Calculated properties

| Crystal | Space group | Method | E_f [eV atom⁻¹] | measured |
|---|---|---|---|---|
| rhombohedral CdGa₉Sb₉Se | R3m | HSE06+D3 | -0.2 | - |
| BaBiSe2F | P4/nmm | optB86b-vdW | -1.8 | - |
| tetragonal O₄PtRb₃ | I4/mmm | DFT-r2SCAN | -1.2 | - |
| orthorhombic AlP₃Sr₃ | Cmce | r2SCAN+rVV10 | -1.3 | - |
| Li3Ni4CoO8 | C2/m | DFT-r2SCAN | -1.5 | - |
| Sc3GaS6 | R3 | DFT-r2SCAN | -1.7 | - |
| Sc5SiSe4 | I4/m | DFT-PBEsol | -1.5 | - |
| hexagonal LaPdTl | P6̄2m | DFT-r2SCAN | -0.8 | - |
| InAlS3 | P61 | r2SCAN+rVV10 | -1.0 | - |
| rhombohedral GeSb₂Te₄ | R3m | r2SCAN+rVV10 | -0.1 | GeSb2Te4 (layered tetradymite-like, R-3m): formation enthalpy = -79.14 kJ/mol, or -0.1172 eV/atom (298 K, silver-saturated, extrapolated from 455-505 K, EMF of galvanic cells) |
| tetragonal Al₅CuS₈ | P4̄2m | DFT-r2SCAN | -1.2 | - |
| A15 GaMo₃ | - | DFT-r2SCAN | -0.2 | formation enthalpy = -66.4 kJ/mol (powder, high-temperature direct synthesis calorimetry) |